MgZr₄Co₂In₄ in P2/m was studied in r²SCAN, where its mean atomic volume equals 20 A^3/atom.
Rb₂GeS₃ in C2/m was studied in r2SCAN+rVV10, where its mean atomic volume equals 30 A^3/atom. In experiments on Rb2GeS3 (C2/m), the volume is 30.40 Å³/atom (296 K, diffraction).
BaZrSi₃O₉ (barium zirconium silicate) in P-6c2 was studied in r²SCAN, where its mean atomic volume equals 14 A^3/atom.
Gd₄Te₇ in P-4m2 was studied in r²SCAN, where its mean atomic volume equals 31 A^3/atom.
Within r²SCAN, La₃Si₂ in P4/mbm is found to have a mean atomic volume of 28 A^3/atom.
Ga3AlSe4 in P63mc was studied in r2SCAN+rVV10, where its mean atomic volume equals 25 A^3/atom.
Within r²SCAN, FeAlTiO₅ in Cmc2₁ is found to have a mean atomic volume of 11 A^3/atom.
Ti3NiO in Cmcm was studied in PBEsol, where its mean atomic volume equals 12 A^3/atom.
Within r2SCAN+U, CuMn₂O₅ in C2/c is found to have a mean atomic volume of 10 A^3/atom.
CoSi₂ (cobalt disilicide) in I4/mcm was studied in r²SCAN, where its mean atomic volume equals 12 A^3/atom. Experimentally, CoSi2 (Fm-3m) has a volume of 12.87 Å³/atom (diffraction).
Within r2SCAN+rVV10, SiAs4Se8 in P-4 is found to have a mean atomic volume of 28 A^3/atom.
Within r2SCAN+rVV10, ClF₅ (chlorine pentafluoride) in Cmc2₁ is found to have a mean atomic volume of 13 A^3/atom.
Ba₂Ti₆O₁₃ in C2/m was studied in r²SCAN, where its mean atomic volume equals 13 A^3/atom.
Li4Sn3O8 in R-3m was studied in r²SCAN, where its mean atomic volume equals 11 A^3/atom.
C54 titanium digermanide was studied in r²SCAN, where its mean atomic volume equals 16 A^3/atom. Experiment gives it a volume of 15.97 Å³/atom (diffraction).
MgGeAs₂ (magnesium germanium arsenide) in I-42d was studied in r2SCAN+rVV10, where its mean atomic volume equals 24 A^3/atom.